DFT results

Within PBEsol, Mg5ZnO6 (space group P-4m2) is found to have a volume per atom of 15 A^3/atom. SnTi4GeAs2Te4 (space group I-42m) (6 GPa) was studied in r2SCAN+D3(BJ), where its a-axis lattice constant equals 5.362 Å, its c-axis length equals 15.85 Å, its density ρ equals 7.601 g/cm³, its nearest-neighbor distance averaged over all atoms equals 2.737 Å, its shortest bond length from Ti to its first coordination sphere equals 2.688 Å and its longest center-to-vertex distance in the Ti coordination polyhedron equals 2.968 Å. Zn4Au4Ca2SrBa (space group C2/m) was studied in PET-MAD-S 1.6 (machine-learned potential), where its ΔH_f equals -0.6 eV per atom. Within r2SCAN+D3(BJ)-ATM, ScLaRb2S4 (space group P2/m) (remark: without LO-TO splitting) is found to have a highest phonon wavenumber at q = 0 (without LO–TO splitting) of 284 1/cm. AgRbBr2 (space group P4/nmm) was studied in DD-r2SCANH, where its calculated bandgap energy equals 4.4 eV. Zn2MgP2 (space group P-3m1) was studied in HSE06, where its volume per atom equals 17 A^3/atom. tetragonal PbTiO3 (space group P4mm) was studied in r2SCAN, where its average κ_L at room temperature equals 5.525 W m-1 K-1, its lattice thermal conductivity κ_⊥ (normal to c) at room temperature equals 6.473 W m-1 K-1, its κ_L along the c axis at room temperature equals 3.629 W m-1 K-1 and its average lattice thermal conductivity of the isotopically pure crystal at room temperature equals 5.539 W m-1 K-1. When it is measured, the thermal conductivity is 2 W/(m K) (single crystal). Within r2SCAN, Zn7S4Te3 (space group R3m) is found to have an a-axis lattice constant of 4.039 Å, a c-axis length of 69.18 Å, a density ρ of 4.938 g/cm³ and a nearest-neighbor distance averaged over all atoms of 2.422 Å. Pb5SnS5Se (space group P3m1) was studied in PBEsol, where its volume per atom equals 26 A^3/atom. Zr2Hf2O (space group P-3m1) was studied in HSE12s, where its near-Fermi-level density of states (DOS, window half-width ≈ 0.2 eV) equals 0.549 states/eV per atom. Sr3HgF8 (space group Pm-3m) was studied in TASK, where its m_e* equals 1.08 m_e. Within rMS-RPBEl, zinc-blende gallium(III) nitride (space group F-43m) ((001) plane strained biaxially by -2.4%) is found to have a volume per atom of 11 A^3/atom. In experiments on unstrained GaN (P63mc), the volume is 11.52 Å³/atom (diffraction).